Within PBE, CoFe (R-3m) is found to have an average volume per atom of 11 Å³/atom. Experiment gives CoFe (Pm-3m) a volume of 11.66 Å³/atom (diffraction). Within vdW-DF-C09, KZnF3 fluoroperovskite is found to have an average volume per atom of 13 Å³/atom. Measurements on KZnF3 (Pm-3m) find a volume of 13.29 Å³/atom (diffraction). Within PET-OMat-S (machine-learned potential), ordered Ta0.75Nb0.25As0.25P0.75 (Cm) is found to have an average volume per atom of 16 Å³/atom. ordered Si0.5Ge0.5O2 (C2221) was studied in PBE, where its average volume per atom equals 15 Å³/atom. SiC (Iba2) was studied in MEAM (force field), where its average volume per atom equals 10 Å³/atom. When SiC (R3m) is measured, the volume is 10.34 Å³/atom (diffraction). ordered In0.25Ga0.25Al0.5P0.75As0.25 (Pm) was studied in PET-OMat-S+D3(BJ) (machine-learned potential), where its average volume per atom equals 22 Å³/atom. Within SevenNet-l3i5 (machine-learned potential), TeMoO6 (P4cc) is found to have an average volume per atom of 14 Å³/atom. IrRh2Al3 (P-3m1) was studied in PBE, where its average volume per atom equals 14 Å³/atom. ordered Ga0.5Al0.5P0.5Sb0.5 (R3m) was studied in PBEsol, where its average volume per atom equals 24 Å³/atom. Within PBEsol, rock-salt CdSe is found to have an average volume per atom of 22 Å³/atom. As measured, CdSe (P63mc) has a volume of 28.05 Å³/atom (diffraction). α-LiBi was studied in RPBE, where its average volume per atom equals 25 Å³/atom. Within MACE-MPA-0 (machine-learned potential), AgTe3 (Im-3m) is found to have an average volume per atom of 29 Å³/atom. In the lab, AgTe3 (R3m) shows a volume of 28.44 Å³/atom (diffraction). Within rev-vdW-DF2, Ge2C3 (R3m) is found to have an average volume per atom of 11 Å³/atom. Within PBEsol, palladosilicide (Pd2Si) is found to have an average volume per atom of 14 Å³/atom. In the lab, it shows a volume of 13.94 Å³/atom (diffraction). Within PET-MAD-S 1.6+D3(BJ) (machine-learned potential), ordered In0.5Al0.5N (P3m1) is found to have an average volume per atom of 13 Å³/atom. Within r2SCAN, TiMo (Cmmm) is found to have an average volume per atom of 16 Å³/atom. Within PBEsol, C (Fd-3m) is found to have an average volume per atom of 6 Å³/atom. Experiment gives it a volume of 5.67 Å³/atom (293 K, diffraction). Bi2SSeTe (R3m) was studied in PET-OMat-S+D3(BJ) (machine-learned potential), where its average volume per atom equals 29 Å³/atom. NiAs-type PtSn (P63/mmc) was studied in PBEsol, where its average volume per atom equals 20 Å³/atom. Measurements on PtSn (P63/mmc) find a volume of 19.91 Å³/atom (diffraction). ordered In0.5Ga0.5AlO3 (Cm) was studied in PBEsol, where its average volume per atom equals 11 Å³/atom. Within MACE-MPA-0 (machine-learned potential), ZnCdTi3O8 (R3m) is found to have an average volume per atom of 13 Å³/atom. ordered Si0.5Ge2.5N4 (Pm) was studied in PBEsol, where its average volume per atom equals 12 Å³/atom. Zn5S2SeTe2 (Imm2) was studied in PET-OMat-S+D3(BJ) (machine-learned potential), where its average volume per atom equals 23 Å³/atom. Ni3Sn4 (C2/m) was studied in PET-OMat-S (machine-learned potential), where its average volume per atom equals 18 Å³/atom. Measurements on it find a volume of 17.86 Å³/atom (diffraction). fluorite CdF2 (Fm-3m) was studied in PBEsol, where its average volume per atom equals 13 Å³/atom. In the lab, CdF2 (Fm-3m) shows a volume of 13.03 Å³/atom (diffraction). Ru3Pt (Imm2) was studied in PBEsol, where its average volume per atom equals 14 Å³/atom. Within LDA, MoN (P63/mmc) is found to have an average volume per atom of 10 Å³/atom. In the lab, MoN (P63mc) shows a volume of 10.01 Å³/atom (diffraction). Within PBEsol, Al3PAsSb (Cm) is found to have an average volume per atom of 24 Å³/atom. Within PBE, CaZn2Sb2 (P-3m1) is found to have an average volume per atom of 26 Å³/atom. When it is measured, the volume is 25.50 Å³/atom (diffraction). Within PBE+D3(BJ), ordered ReS0.75Se0.5Te0.75 (Cm) is found to have an average volume per atom of 20 Å³/atom. ordered Mg0.5Zn0.5Br0.75Cl1.25 (P1) was studied in LDA, where its average volume per atom equals 22 Å³/atom. PbZnS2 (Cm) was studied in PBEsol, where its average volume per atom equals 24 Å³/atom.